SevenNet-0+D3(BJ) (machine-learned potential) gives RbK₂Nb₃O₉ in No. 156 an average volume per atom of 13.5 A^3/atom.

GGA-PBEsol gives AgInSn in No. 160 an average volume per atom of 22.7 A^3/atom.

r²SCAN gives ThIr₂Ge₂ in No. 129 an average volume per atom of 18.4 A^3/atom.

HSE12 predicts that Ti3Rh6SnGe2 in Immm has an average volume per atom of 14.3 A^3/atom.

GGA-PBEsol gives ZrAu2 in I4/mmm an average volume per atom of 18.3 A^3/atom.

r²SCAN gives Sc₂AgAuAl₂ in No. 143 an average volume per atom of 18.5 A^3/atom.

r²SCAN gives Zn2SeTe in R3m an average volume per atom of 25.6 A^3/atom.

BEEF-vdW predicts that Hg₂SnGeAs₄ in No. 82 has an average volume per atom of 28.9 A^3/atom.

Experiment gives Li3NdBi2 (P-3m1) a volume of 23.26 Å³/atom (200 K, diffraction). GGA-PBEsol gives Li₃NdBi₂ in No. 164 an average volume per atom of 23.0 A^3/atom.

HSE06+D3(BJ) gives TaNbSn₂S₄Se₄ in No. 2 an average volume per atom of 22.0 A^3/atom.

r²SCAN gives Hf₃Mo₂Pd in No. 65 an average volume per atom of 18.0 A^3/atom.

When NbN (Fm-3m) is measured, the volume is 10.52 Å³/atom (diffraction). r²SCAN gives NbN in Pm-3m an average volume per atom of 12.7 A^3/atom.

PET-OMat-S (machine-learned potential) gives HfCoSi₃ in No. 65 an average volume per atom of 14.8 A^3/atom.

GGA-PBEsol predicts that Fe4TeSe3S4 in Cm has an average volume per atom of 15.3 A^3/atom.

r2SCAN+D3(BJ) gives ZrSn₂Se₆ in No. 148 an average volume per atom of 26.5 A^3/atom.

PET-MAD-S 1.6 (machine-learned potential) predicts that BaNaSeF in No. 129 has an average volume per atom of 24.4 A^3/atom.